| Compound | Space group | System | Method | V$_{PBEsol}$ [A^3/atom] | Energy of formation ΔE$_f$ (GGA-PBEsol) [eV atom⁻¹] | experiment |
|---|---|---|---|---|---|---|
| A15 Nb3Ga | Pm-3n | compare: mixture | DFT-PBEsol | 16.79 | -0.208 | volume 17.21 Å³/atom (diffraction) |